Al3InZn2O8 (Cm, no. 8), neutral vacancy on the O sublattice (site 2 of 8), 28-atom cell by PBE => calculated widest band gap in the vicinity of the Fermi level 1.115 eV, calculated energy of the lowest unoccupied state relative to the highest occupied state 1.115 eV
rock-salt lead selenide (Fm-3m, no. 225), Pb-site Ge, 1 in 16 by HSE06@PBE => calculated widest band gap in the vicinity of the Fermi level 0.699 eV, calculated energy of the lowest unoccupied state relative to the highest occupied state 0.699 eV [measured: undoped PbSe (cubic, Fm-3m): band gap 0.28 eV]
ZnCdSe2 (R3m, no. 160) by PBE => calculated widest band gap in the vicinity of the Fermi level 0.848 eV, calculated energy of the lowest unoccupied state relative to the highest occupied state 0.848 eV [measured: ZnCdSe2 (alloy, F-43m): band gap 2.1 eV (experimental value quoted from Adachi's 2009 compilation)]
Al2GaInO6 (R3, no. 146), neutral interstitial Li atom, 40-atom cell by WC => calculated widest band gap in the vicinity of the Fermi level 2.940 eV, calculated energy of the lowest unoccupied state relative to the highest occupied state 0.000 eV
Sn2Pb2RbCsO7 (P3, no. 143) by PBE+D3(BJ) => calculated widest band gap in the vicinity of the Fermi level 2.895 eV, calculated energy of the lowest unoccupied state relative to the highest occupied state 2.895 eV
sodium molybdate (Fd-3m, no. 227), neutral vacancy on the O sublattice, 28-atom cell by HSE06 => calculated widest band gap in the vicinity of the Fermi level 2.943 eV, calculated energy of the lowest unoccupied state relative to the highest occupied state 2.692 eV [measured: undoped Na2MoO4 (Fd-3m): optical gap 4.57 eV (absorption edge from [F(R)hv]^2 plot, UV-Vis diffuse reflectance)]
rosiaite-type lead metaantimonate, Sb-site W, 1 in 12 by PBEsol (remark: doubtful: the moment doesn't fit the electron count, so bands are partly filled on this k-mesh) => calculated widest band gap in the vicinity of the Fermi level 1.679 eV, calculated energy of the lowest unoccupied state relative to the highest occupied state 0.000 eV [measured: PbSb2O6 (P-31m): optical gap 3.54 eV (taking the edge as indirect, at an unstated temperature, by diffuse reflectance, on a powder)]
SnGeO4 (Pmn21, no. 31) by rev-vdW-DF2 => calculated widest band gap in the vicinity of the Fermi level 0.733 eV, calculated energy of the lowest unoccupied state relative to the highest occupied state 0.733 eV
germanium carbide, neutral C-on-Ge antisite in a sheet, 32-atom cell by HSE06+D3(BJ) => calculated widest band gap in the vicinity of the Fermi level 2.279 eV, calculated energy of the lowest unoccupied state relative to the highest occupied state 2.279 eV
In3AlN4 (P-43m, no. 215) by HSE06 => calculated widest band gap in the vicinity of the Fermi level 1.539 eV, calculated energy of the lowest unoccupied state relative to the highest occupied state 1.539 eV
Ta2O5 (Cmmm), Nb substituting for Ta, 1 in 8 by PBE0@PBE => calculated widest band gap in the vicinity of the Fermi level 4.589 eV, calculated energy of the lowest unoccupied state relative to the highest occupied state 4.589 eV [measured: Ta2O5 (phase not stated): band gap 4.0 eV (n-type)]
YNbO4 (P2/c), N substituting for O (4-fold site), 1 in 16 by HSE06@PBE => calculated widest band gap in the vicinity of the Fermi level 2.370 eV, calculated energy of the lowest unoccupied state relative to the highest occupied state 2.253 eV, total magnetic moment per cell 1 μ_B, highest spin moment of any atom 0.220 μ_B [measured: undoped YNbO4 (C2/c): band gap 4.1 eV (powder, absorption edge and luminescence excitation)]
Cd2SSe (P-4m2, no. 115) by r2SCAN+D3(BJ) => calculated widest band gap in the vicinity of the Fermi level 1.266 eV, calculated energy of the lowest unoccupied state relative to the highest occupied state 1.266 eV
cristobalite-type boron phosphate, neutral B-on-P antisite, 30-atom cell by PBEsol+D3 => calculated widest band gap in the vicinity of the Fermi level 6.640 eV, calculated energy of the lowest unoccupied state relative to the highest occupied state 0.936 eV
Sn2MgO3 (P21/m, no. 11) by HSE06@PBE => calculated widest band gap in the vicinity of the Fermi level 1.919 eV, calculated energy of the lowest unoccupied state relative to the highest occupied state 1.919 eV
polar orthorhombic zirconia by PBE => calculated widest band gap in the vicinity of the Fermi level 3.839 eV, calculated energy of the lowest unoccupied state relative to the highest occupied state 3.839 eV [measured: ZrO2 (phase not stated): band gap 5.6 eV (nominal reported gap)]
zinc-blende BeS (F-43m), As substituting for S, 6.25% As by HSE06 => calculated widest band gap in the vicinity of the Fermi level 3.003 eV, calculated energy of the lowest unoccupied state relative to the highest occupied state 0.000 eV, highest spin moment of any atom 0.175 μ_B [measured: undoped BeS (F-43m): band gap 5.5 eV]
Zn3CdMg2S6 (P3m1, no. 156), neutral vacancy on the Zn sublattice (site 3 of 3), 36-atom cell by SCAN => calculated widest band gap in the vicinity of the Fermi level 2.505 eV, calculated energy of the lowest unoccupied state relative to the highest occupied state 0.000 eV
NbS2Cl2 (C2/m, no. 12), neutral vacancy on the Cl sublattice, 30-atom cell by vdW-DF-cx => calculated widest band gap in the vicinity of the Fermi level 0.592 eV, calculated energy of the lowest unoccupied state relative to the highest occupied state 0.441 eV [measured: undoped NbS2Cl2 (C2/m): band gap 1.89 eV (single crystal, 298 K, indirect, optical absorption)]
InCsO2 (P63/mmc, no. 194), neutral vacancy on the O sublattice, 32-atom cell by PBEsol => calculated widest band gap in the vicinity of the Fermi level 1.138 eV, calculated energy of the lowest unoccupied state relative to the highest occupied state 0.411 eV
SnHf4GeSi2O16 (P-4m2, no. 115), neutral native O interstitial, 24-atom cell by LDA => calculated widest band gap in the vicinity of the Fermi level 2.570 eV, calculated energy of the lowest unoccupied state relative to the highest occupied state 2.570 eV
ZnMgSSe (P3m1, no. 156) by PBEsol => calculated widest band gap in the vicinity of the Fermi level 1.794 eV, calculated energy of the lowest unoccupied state relative to the highest occupied state 1.794 eV
WMo3S8 (P-6m2) by rVV10 => calculated widest band gap in the vicinity of the Fermi level 0.817 eV, calculated energy of the lowest unoccupied state relative to the highest occupied state 0.817 eV
tungsten diselenide (P63/mmc, no. 194), neutral vacancy on the Se sublattice, under -4.5% of biaxial strain in the (0001) plane, 24-atom cell by optB88-vdW => calculated widest band gap in the vicinity of the Fermi level 0.703 eV, calculated energy of the lowest unoccupied state relative to the highest occupied state 0.703 eV [measured: undoped WSe2 (2H, P63/mmc): band gap 1.2 eV]
AlGa2P3 (P3m1, no. 156) by HSE06 => calculated widest band gap in the vicinity of the Fermi level 2.334 eV, calculated energy of the lowest unoccupied state relative to the highest occupied state 2.334 eV
GeSiO4 (P21, no. 4), neutral vacancy on the Ge sublattice, 24-atom cell by PBEsol => calculated widest band gap in the vicinity of the Fermi level 2.431 eV, calculated energy of the lowest unoccupied state relative to the highest occupied state 1.126 eV
α-lithium nitride, under +1% of biaxial strain in the (0001) plane by PBE => calculated widest band gap in the vicinity of the Fermi level 1.037 eV, calculated energy of the lowest unoccupied state relative to the highest occupied state 1.037 eV [measured: unstrained Li3N (P6/mmm): band gap 2.2 eV (300 K)]
cubic perovskite barium zirconate, Zr-site Nb, 14.3% Nb by LDA => calculated widest band gap in the vicinity of the Fermi level 2.967 eV, calculated energy of the lowest unoccupied state relative to the highest occupied state 0.000 eV [measured: undoped BaZrO3 (cubic perovskite, Pm-3m): band gap 5.33 eV]
MoW2S4Se2 (Cm, no. 8), neutral vacancy on the S sublattice (site 1 of 4), 27-atom cell by HSE06@PBE => calculated widest band gap in the vicinity of the Fermi level 0.970 eV, calculated energy of the lowest unoccupied state relative to the highest occupied state 0.970 eV
Sr2SeS (P4/mmm, no. 123) by PBE => calculated widest band gap in the vicinity of the Fermi level 2.394 eV, calculated energy of the lowest unoccupied state relative to the highest occupied state 2.394 eV
Al2AsP (P3m1, no. 156), Al-site Zn (site 5 of 6), 1 in 18 by PBE => calculated widest band gap in the vicinity of the Fermi level 0.926 eV, calculated energy of the lowest unoccupied state relative to the highest occupied state 0.000 eV
rock-salt rubidium bromide, neutral interstitial Li atom, 32-atom cell by r2SCANh => calculated widest band gap in the vicinity of the Fermi level 4.996 eV, calculated energy of the lowest unoccupied state relative to the highest occupied state 0.000 eV, highest spin moment of any atom 0.005 μ_B [measured: undoped RbBr (Fm-3m): band gap 7.7 eV (single crystal)]